Formula  Space group  System  Method  Volume [Å³/atom]  lab value
YInAl2N4  R3m  -  PET-OMAD-S+D3(BJ) (machine-learned potential)  11  -
hexagonal As1 Hg2 K2 Sb1  P-6m2, #187  -  PBEsol  32  -
GeHf2N4  R3m  -  rev-vdW-DF2  12  -
rhombohedral C1 Pb1 Si1 Te1  R3m, #160  -  rVV10  27  -
cubic Cl6 K3 P1  Fm-3m, #225  -  PBEsol  29  -
monoclinic Hf1 O4 Ti1  C2/m, #12  -  MACE-MPA-0 (machine-learned potential)  13  -
ST12 Ge  -  -  PBE  22  volume = 20.45 Å³/atom (diffraction)
cubic B1 In3 P4  P-43m, #215  -  LDA  21  -
hexagonal Na3Sb  P63/mmc, #194  -1.2% biaxial strain in the (11-20) plane  SevenNet-l3i5 (machine-learned potential)  29  unstrained Na3Sb (P63/mmc): volume = 29.48 Å³/atom (diffraction)
Mo2PtNi  Pmmm  -  LDA  14  -
S  P3121  +1.6% biaxial strain in the (11-20) plane  PET-OMat-S+D3(BJ) (machine-learned potential)  24  unstrained S (Fddd): volume = 25.52 Å³/atom (diffraction)
cubic Ge5 Si3  P-43m, #215  -1% biaxial strain in the (001) plane  PBE  22  -
ZrTa2C3  P-3m1  +0.8% uniaxial strain along [0001]  PBEsol  12  -
trigonal Ge1 Pb3 Sn2  P3m1, #156  at 4 GPa  PET-OMat-S (machine-learned potential)  34  -
Sc6InN7  R-3m  -  PET-OMAD-S (machine-learned potential)  11  -
Sn4S3Se  C2/m  -  PBE  26  -
ZrSiC2  P63mc  -  SevenNet-l3i5+D3(BJ) (machine-learned potential)  13  -
wurtzite GaAs  P63mc  -  GFN1-xTB (tight binding)  24  GaAs (F-43m): volume = 22.59 Å³/atom (diffraction)
GeSi3  P3m1  +1.5% biaxial strain in the (0001) plane  r2SCAN  21  -
Sr2SnS4  Ama2  +2% uniaxial strain along [100]  PBEsol  26  unstrained Sr2SnS4 (Ama2): volume = 26.61 Å³/atom (diffraction)
rhombohedral Ag4 In1 Sn1  R3, #146  at 8 GPa  BLYP  20  -
CuAu-ordered AlGaAs2  P-4m2, #115  -  PBEsol  23  -
tetragonal Ba1 Mn1 Sb2  I4/mmm, #139  -1.2% biaxial strain in the (100) plane  PBEsol  28  unstrained Ba1 Mn1 Sb2 (I4/mmm): volume = 31.22 Å³/atom (diffraction)
matlockite-type LaOCl  -  -  PBEsol+SOC  19  volume = 19.47 Å³/atom (293 K, diffraction)